Calculated properties

Calculations on Nb2NiPt in Pmm2 (at 2 GPa) with SOGGA11 yield a volume of 15.3 A^3/atom.
With r²SCAN, we obtain for ZrTeF2 in Pmmn a volume of 15.7 A^3/atom.
Calculations on BaCaCu8P4 in C2/m (+1.5% (100) biaxial strain) with PBEsol yield a volume of 16.1 A^3/atom.
Calculations on Be3Zn3SeTe5 in P3m1 with SCAN+rVV10 yield a volume of 24.2 A^3/atom.
With PBEsol, we obtain for cesium sodium scandium chloride double perovskite in Fm-3m (-2% (001) biaxial strain) a volume of 27.4 A^3/atom.
With PBEsol, we obtain for ordered chalcopyrite zinc tin phosphide (+2% (110) biaxial strain) a volume of 22.9 A^3/atom.
With PET-MAD-S 1.6 (machine-learned potential), we obtain for NbS in P-6m2 a volume of 15.8 A^3/atom. Experimentally, it has a volume of 15.55 Å³/atom (diffraction).
With r²SCAN, we obtain for Sr4AuCu3 in Pmm2 a volume of 28.6 A^3/atom.
Calculations on Cs2RbKCd4P4 in C2/m (+2% (010) biaxial strain) with PBEsol yield a volume of 30.9 A^3/atom.
With r²SCAN, we obtain for Mo4Mn5CrCo2 in C2/m a volume of 12.1 A^3/atom.
Calculations on Pb3GeSe4 in R-3m with PBEsol yield a volume of 26.6 A^3/atom.
Calculations on ZrS3 in P21/m (-1.5% uniaxial strain along [001]) with HSE06+D3 yield a volume of 20.8 A^3/atom.
Calculations on C6H11Cl3O2 in P21/c with r2SCAN+D3(BJ) yield a volume of 10.0 A^3/atom. In experiments on it, the volume is 10.45 Å³/atom (223 K, diffraction).
Calculations on V3Hf3GeSi2 in P-62m with GAM yield a volume of 16.0 A^3/atom.
With MACE-MPA-0 (machine-learned potential), we obtain for LiMgRh8Zn2Ga4 in I4/mmm a volume of 13.9 A^3/atom.
With HSE06, we obtain for RbTl3I4 in Cmmm a volume of 46.5 A^3/atom.
With r²SCAN, we obtain for EuPd3B in Pm-3m a volume of 16.3 A^3/atom. In experiments on EuPd3B (Pm-3m), the volume is 14.78 Å³/atom (diffraction).
With PBEsol, we obtain for V4IrNi3 in R-3m (at 6 GPa) a volume of 12.0 A^3/atom.
Calculations on CrFe3S4 in P-43m with OFR2 (remark: doubtful) yield a volume of 18.1 A^3/atom.
Calculations on Fe4Pt4Ni in I4/mmm (at 8 GPa) with PBEsol yield a volume of 12.7 A^3/atom.
Calculations on BaFePtO6 in P-31c (ferromagnetic (0001) planes stacked antiferromagnetically) with PBEsol (remark: doubtful) yield a volume of 14.1 A^3/atom.
Calculations on Na4Li4HfTiO8 in P-1 with r²SCAN yield a volume of 11.3 A^3/atom.
Calculations on Ba2NiPtRu2Ge4 in P-4m2 (+0.75% (001) biaxial strain) with r²SCAN yield a volume of 21.4 A^3/atom.
With PBEsol, we obtain for LiCuPb2Cl6 in R3 a volume of 25.5 A^3/atom.
With r²SCAN, we obtain for Pt3Si in C2/m (+1.5% biaxial strain in the (001) plane) a volume of 15.1 A^3/atom.
With r²SCAN, we obtain for AuSi in P63/mmc a volume of 17.9 A^3/atom.
Calculations on Co4CuSe8 in F-43m (-1.2% uniaxial strain along [001]) with PBEsol yield a volume of 17.9 A^3/atom.
Calculations on Nb4VC3 in P63/mmc with PBEsol yield a volume of 12.6 A^3/atom.
Calculations on C10Cl8 in P21/c with HSE06+D3 yield a volume of 19.3 A^3/atom. As measured, it has a volume of 17.53 Å³/atom (100 K, diffraction).
Calculations on Ta2NbRu3 in P4/mmm (at 10 GPa) with PET-OMAD-S (machine-learned potential) yield a volume of 14.9 A^3/atom.
Calculations on SiCl4 in I-43m with HSE06+D3 yield a volume of 36.7 A^3/atom.
Calculations on Ta5Nb4 in I4/mmm (under uniaxial strain of +1.5% in the [001] direction) with PET-MAD-S 1.6 (machine-learned potential) yield a volume of 18.3 A^3/atom.